- CoAs2 (P21/c), +0.5% uniaxial strain along [010]: HSE06 calculated direct band gap 0.382 eV [experimental value: unstrained CoAs2 (P21/c): band gap = 0.35 eV (thermal gap, approximate)]
- Al2InNP2 (P3m1): HSE06 calculated direct band gap 0.839 eV
- KLiPdO2 (C2/m): HSE06 calculated direct band gap 2.835 eV
- La2YLuO6 (P21/c): PBEsol calculated direct band gap 4.239 eV
- Cd3MgSeTe3 (R3m): LDA calculated direct band gap 0.561 eV
- half-Heusler ZrNiGe (F-43m), +1.5% biaxial strain in the (001) plane: DD-RSH-CAM calculated direct band gap 0.883 eV
- AlB3GaN5 (R3m), under 20 GPa pressure: HSE06 calculated direct band gap 4.910 eV
- ferroelectric LiNbO3, (0001)-plane biaxial strain: +2%: GLLB-SC calculated direct band gap 6.089 eV [experimental value: unstrained LiNbO3 (R3c): smallest direct gap = 4.12 eV (optical absorption)]
- AgP2 (P21/c), (100)-plane biaxial strain: -1%: GW (G0W0 from r2SCAN) calculated direct band gap 1.107 eV
- Al2AsIn2P3 (Amm2), cell parameters taken from In2Al2P3Sb: HSE06 calculated direct band gap 1.773 eV
- Mn2S3Sn2Te (Pm): PBEsol calculated direct band gap 0.499 eV
- InN3Sc2 (P-3m1), under 2 GPa pressure: HSE06 calculated direct band gap 3.312 eV
- AgNaS (P4/nmm): B3PW91 calculated direct band gap 1.694 eV
- GaOPZn (Pca21): HSE06 calculated direct band gap 1.996 eV, hole eff. mass (directional harmonic avg.) 1.123 m₀, Hill shear modulus 48.29 GPa, modulus of elasticity (Hill average) 124.7 GPa, ν_H 0.291, longitudinal sound velocity v_l (polycrystalline) 5.847 km s⁻¹
- In2N3Sc (P3m1), (0001)-plane biaxial strain: +1%: HSE06 calculated direct band gap 1.609 eV
- CaCl2Cs2I2 (I4/mmm), +1.5% uniaxial deformation along [100]: r2SCAN+D3(BJ)-ATM+SOC calculated direct band gap 4.624 eV
- HfPt2S4Se2 (P-3m1): HSE06 calculated direct band gap 1.722 eV
- InGa2AlAs4 (Pmm2), +0.8% biaxial strain in the (100) plane: vdW-DF3-opt1 calculated direct band gap 0.149 eV
- CaGa2Mg2N4 (Cm): PBEsol+D3 calculated direct band gap 1.667 eV
- HgP2 (Pna21), +1.5% uniaxial strain along [001]: r2SCAN calculated direct band gap 1.586 eV
- OsP4Si4 (P1), +1.5% uniaxial deformation along [010]: r2SCAN calculated direct band gap 2.096 eV
- Cd2SnO4 (Pbam), +2.4% shear strain between [001] and [010]: HSE06 calculated direct band gap 2.121 eV, strain energy E_s 1.284 meV/atom, shear stress τ 1.349 GPa
- Al2GaInN4 (C2/m), under 5 GPa pressure: revTPSS calculated direct band gap 2.498 eV
- GaLiPtZr (F-43m), (001)-plane biaxial strain: +3%: DD-PBE0 calculated direct band gap 1.867 eV
- SrAgTeCl (P4/nmm): HSE06 calculated direct band gap 2.305 eV
- K3In2Br5 (I4/mmm), +3.38% shear strain between [110] and [001]: HSE06 calculated direct band gap 2.518 eV, strain energy E_s 0.563 meV/atom, shear stress τ 0.143 GPa
- Ba4CaTe5 (R-3m): HSE06 calculated direct band gap 2.804 eV
- BInLi2S4 (I-4): HSE06 calculated direct band gap 4.144 eV, hole eff. mass (directional harmonic avg.) 0.696 m₀
- AuCuRb2Se2 (C2/m), -1% uniaxial deformation along [100]: WC calculated direct band gap 1.401 eV
- AsNa3Sb2Sr3 (P-62m), under 4.5 GPa pressure: PBEsol calculated direct band gap 0.991 eV
- S2Te5Zn7 (R3m): PBE0+SOC calculated direct band gap 1.632 eV
- LaH2I (P-3m1), +5.4% shear strain between [11-20] and [0001]: HSE06+D3 calculated direct band gap 3.480 eV, strain energy E_s 0.783 meV/atom, shear stress τ 0.216 GPa